| compound | symmetry | system | method | cell volume per atom [A^3/atom] | expt. |
|---|---|---|---|---|---|
| CaAgSb | P6_3mc | - | PET-OMAD-S (machine-learned potential) | 24 | CaAgSb (Pnma): volume 24.75 Å³/atom (diffraction) |
| B7N6P | R3m | - | PET-OMat-S (machine-learned potential) | 7 | - |
| Al4N2PSb | Pm | uniaxially strained by +0.5% along [001] | DFT (PBEsol) | 16 | - |
| pyrite-type SiN2 | - | - | PET-OMAD-S (machine-learned potential) | 7 | - |